{"formula": "ordered SnS0.5Se0.5", "sg": "P21/c", "xc": "rev-vdW-DF2", "formation energy [eV per atom]": -0.53}
{"formula": "L10 iron platinum", "expt.": "net moment = 1.7 μB/atom", "xc": "WC", "net magnetic moment μ [μB/atom]": 1.66}
{"formula": "Na3Co4Si4", "sg": "I-43m", "xc": "DFT (PBE)", "unit-cell parameter a [angstrom]": 7.045}
{"formula": "PtCo3GeSi3", "sg": "Pm", "xc": "DFT (PBEsol)", "formation energy [eV per atom]": -0.58}
{"formula": "GeHf2O6", "sg": "C222", "case": "at 0.5 GPa", "xc": "HSE06@PBE", "calculated bandgap [eV]": 6.11}
{"formula": "Ga4P3As", "sg": "P-4m2", "xc": "PBE+D3", "atomic volume [Å^3/atom]": 21.5}
{"formula": "CoVS2Br2", "case": "sheet", "xc": "RPBE", "net magnetic moment μ [μB/atom]": 0.35}
{"formula": "FeCo4", "sg": "C2/m", "expt.": "Fe0.2Co0.8 (alloy): saturation moment per atom = 1.95 μB", "xc": "DFT (PBEsol)", "net magnetic moment μ [μB/atom]": 1.78}